DFT results

Task: estimate the HSE06 result for YSc4AlN6 (space group Pm).
Answer: calculated largest energy gap near the Fermi level 1.207 eV and calculated electronic gap between occupied and empty levels 1.207 eV

Q: What does r²SCAN give for a neutral sodium vacancy in halite (NaCl) (supercell of 32 atoms)?
A: The calculated largest energy gap near the Fermi level is 6.131 eV and the calculated electronic gap between occupied and empty levels is 0.000 eV.
Experiment gives undoped NaCl (NaCl structure, Fm-3m) a band gap of 8.5 eV (approximate value).

Task: estimate the MS-B86bl result for a neutral lithium interstitial in YLiS₂ (space group I4₁/amd, tetragonal) (supercell of 32 atoms).
Answer: calculated largest energy gap near the Fermi level 2.411 eV and calculated electronic gap between occupied and empty levels 0.000 eV

Q: What does HSE06 give for Zr substituting for Sc in BaSc2Te4 (space group Cmcm) (1 in 8)?
A: The calculated largest energy gap near the Fermi level is 0.504 eV and the calculated electronic gap between occupied and empty levels is 0.000 eV.

Task: estimate the HSE06 result for ε-InSe (space group P-6m2).
Answer: calculated largest energy gap near the Fermi level 1.170 eV and calculated electronic gap between occupied and empty levels 1.170 eV
Experimentally, it has a band gap of 1.31 eV (4 K, near-band-edge photoluminescence peak).

Task: estimate the r2SCAN+D3(BJ) result for a sulfur-for-oxygen substitution (site 1 of 3) in USeO₅ (space group P2₁/m, monoclinic) (1 of 20 replaced).
Answer: calculated largest energy gap near the Fermi level 1.958 eV and calculated electronic gap between occupied and empty levels 1.958 eV

Task: estimate the RS-DDH result for a gold-for-antimony substitution in Sb₂Se₂Te (space group R3̄m, rhombohedral) (1 of 26 replaced) (remark: doubtful: the k-mesh, or the interpolation on it, may be too coarse).
Answer: calculated largest energy gap near the Fermi level 0.515 eV

Task: estimate the DD-RSH-CAM result for a neutral germanium vacancy (site 2 of 2) in Ge₄HfSnO₈ (space group P2/m, monoclinic) (supercell of 42 atoms) (remark: doubtful).
Answer: calculated largest energy gap near the Fermi level 1.266 eV

Q: What does LDA give for a gallium-for-aluminum substitution (site 1 of 3) in HfAl₆MgN₈ (space group C2/m, monoclinic) (1 of 12 replaced)?
A: The calculated largest energy gap near the Fermi level is 1.276 eV and the calculated electronic gap between occupied and empty levels is 1.276 eV.

Task: estimate the PBEsol result for a sulfur-for-oxygen substitution (site 5 of 8) in GaSc₃Mg₂O₈ (space group Cm, monoclinic) (1 of 16 replaced).
Answer: calculated largest energy gap near the Fermi level 2.801 eV and calculated electronic gap between occupied and empty levels 2.801 eV

Q: What does LDA give for Ge₃Si₂ (space group I4₁/amd, tetragonal)?
A: The calculated largest energy gap near the Fermi level is 0.311 eV and the calculated electronic gap between occupied and empty levels is 0.311 eV.
In the lab, Si0.4Ge0.6 (alloy, amorphous) shows an optical gap of 1.53 eV (film, hydrogenated (about 10 at.% H), E04 gap (absorption 10^4 cm-1), photothermal deflection spectroscopy).

Q: What does BEEF-vdW give for Cs7KCd4Pb4 (space group P1) (far pair)?
A: The calculated largest energy gap near the Fermi level is 0.238 eV and the calculated electronic gap between occupied and empty levels is 0.238 eV.